Computed values

Within r²SCAN, ZnO (R3m, rhombohedral) is found to have a volume of 12 Å³ per atom. In experiments on ZnO (P63mc), the volume is 11.90 Å³/atom (293 K, diffraction).